First-principles data

rhombohedral MoCo (space group R-3m) by r2SCAN → density of states within about 0.4 eV of the Fermi level 0.825 states/eV per atom, largest spin moment on one atom 1.685 μB
orthorhombic PAsO4 (space group Cmcm) by HSEsol → calculated smallest direct gap 2.449 eV
monoclinic NiZnGa4 (space group C2/m), -1.5% equibiaxial strain in (001) by MACE-MPA-0 (machine-learned potential) → energy relative to the unstrained cell 2.715 meV/atom, mean in-plane stress, positive in tension -1.697 GPa
T2-Mo5B2Si, at 2.5 gigapascals by r2SCAN → density of states within about 0.4 eV of the Fermi level 0.584 states/eV per atom
orthorhombic ScInAlN3 (space group Imm2), +2.4% strain applied along the [001] axis by PBEsol → volume 10.9 Å³ per atom
trigonal CdZn3Te4 (space group P3m1), +1.5% strain applied along the [0001] axis by r2SCAN → calculated band gap 1.24 eV
trigonal Li2AlGa2As (space group P3m1), +3% biaxial (10-10) strain at constant perpendicular cell length by PBEsol (remark: doubtful) → energy relative to the unstrained cell 11.33 meV/atom
tetragonal Fe6Zn2BN (space group P4/mmm) by HSE06 → calculated band gap 0.00 eV
hexagonal NbVN2 (space group P-6m2) by PBEsol → density of states within about 0.4 eV of the Fermi level 0.330 states/eV per atom
tetragonal In3SbP2 (space group I-4m2), -1.5% biaxial (110) strain at constant perpendicular cell length by PBE (remark: without LO-TO splitting) → top optical phonon 295 cm⁻¹ [experiment: In3SbP2 (alloy, F-43m): highest zone-centre phonon = 295 cm⁻¹ (film, room-temperature Raman scattering)]
orthorhombic ZrVSi2 (space group Pmc21) by PBE (remark: doubtful: it includes the strain energy of another functional's geometry) → energy of formation -0.57 eV per atom
monoclinic Au2PbS3 (space group Cc), +0.5% strain applied along the [010] axis by HSE06@PBE → calculated band gap 0.83 eV
hexagonal Pb2SeTe (space group P-6m2), at 8 gigapascals by PBEsol → density 7.856 g/cm³, mean distance to the nearest neighbour 2.894 Å, mean distance from the Pb site to its 4 nearest neighbours 2.924 Å
MgCd2Zn2Te5 (space group Imm2), -1% biaxial strain in the (001) plane by PET-OMAD-S (machine-learned potential) → energy relative to the unstrained cell 0.894 meV/atom, mean in-plane stress, positive in tension -0.460 GPa
C (space group R-3) by PBEsol → volume 5.5 Å³ per atom [experiment: C (Fd-3m): volume = 5.67 Å³/atom (303 K, diffraction)]
rock-salt zirconium(III) nitride, +1% equibiaxial strain in (001) by PET-OMAD-S (machine-learned potential) (remark: without LO-TO splitting) → top optical phonon 502 cm⁻¹